Calculated properties

- Pb2ZrTiO6 in Pmm2, at 15 GPa: rev-vdW-DF2 computed min. direct gap 2.200 eV
- SnSe2, sheet: DFT (LDA) computed min. direct gap 1.025 eV
- BiSbSe3, sheet, +2% biaxial strain in its plane: hybrid DFT (HSE06) computed min. direct gap 1.435 eV
- Mg2ZnO3 in No. 139, sheared by +3% between the [001] and [110] axes: DFT-PBEsol computed min. direct gap 3.221 eV
- Ag2ZnGeS4 in No. 82, (001) biaxial strain, ε = +1.5%: HSE06@PBE computed min. direct gap 2.055 eV [experimental value: unstrained Ag2ZnGeS4 (tetragonal, I-42m): band gap 2.5 eV]
- Cd2ZnSeTe2 in P3m1: GW (G₀W₀@PBE) computed min. direct gap 1.018 eV
- Ba2CaWO6 in No. 87, (110) biaxial strain, ε = -1.5%: rSCAN computed min. direct gap 3.067 eV [experimental value: unstrained Ba2CaWO6 (I4/m): optical gap 3.6 eV (at room temperature, from the onset of optical absorption)]
- KNbO3 in No. 221, +1.2% strain applied along the [111] axis: DFT-PBEsol computed min. direct gap 2.124 eV